According to GFN1-xTB (tight binding), hcp Cu (P63/mmc) (+2% uniaxial strain along [11-20]) has a V/N of 14.1 Å³/atom. In experiments on unstrained Cu (Fm-3m), the volume is 11.81 Å³/atom (diffraction). According to MACE-MPA-0 (machine-learned potential), Ta4WC5 (R-3m) (ε_biax = -1.5% in the (0001) plane) has a V/N of 10.9 Å³/atom. According to DFT-PBEsol, ordered In0.4Ga0.4Al0.2N (Imm2) has a V/N of 12.7 Å³/atom. At the DFT-PBE level, Ta2NbCN2 (Cm) shows a V/N of 11.8 Å³/atom. According to PET-MAD-S 1.6 (machine-learned potential), Ir2ZnSi2 (P-3m1) (ε_biax = +0.5% in the (0001) plane) has a V/N of 14.7 Å³/atom. At the PET-OMat-S+D3(BJ) (machine-learned potential) level, K5AuO2I2 (Pbam) shows a V/N of 27.6 Å³/atom. In experiments on K5AuO2I2 (Pbam), the volume is 27.84 Å³/atom (diffraction). At the GFN1-xTB (tight binding) level, ordered WS0.5Se1.5 (P3m1) (+1% uniaxial strain parallel to [1-100]) shows a V/N of 18.5 Å³/atom. At the DFT (LDA) level, Pb2ZrSnO6 (I4mm) (ε_biax = +0.5% in the (001) plane) shows a V/N of 13.8 Å³/atom. According to DFT-PBE, BaAgAs (P6_3/mmc) (-0.75% uniaxial strain parallel to [0001]) has a V/N of 28.4 Å³/atom. In experiments on unstrained BaAgAs (P63/mmc), the volume is 27.32 Å³/atom (diffraction). At the DFT-PBE level, GeWO5 (I4mm) shows a V/N of 16.6 Å³/atom. According to DFT-PBE, BaCo2AsPO8 (R3) has a V/N of 13.1 Å³/atom. According to PET-OMAD-S+D3(BJ) (machine-learned potential), ordered In0.5Ga0.5S0.125Se0.875 (P3m1) (at 2 GPa) has a V/N of 23.5 Å³/atom. According to DFT-PBEsol, CuAu-ordered Ga0.5Al0.5As (P-4m2) (ε_biax = -2% in the (001) plane) has a V/N of 22.5 Å³/atom. According to MACE-MPA-0 (machine-learned potential), ordered Ba0.5Sr0.5HfO3 (Cmmm) (-1.5% uniaxial strain parallel to [100]) has a V/N of 14.4 Å³/atom. At the DFT-PBEsol level, GeSiCSn (Pmm2) shows a V/N of 17.9 Å³/atom. At the SevenNet-l3i5 (machine-learned potential) level, AlNbO2 (R-3m) shows a V/N of 10.1 Å³/atom.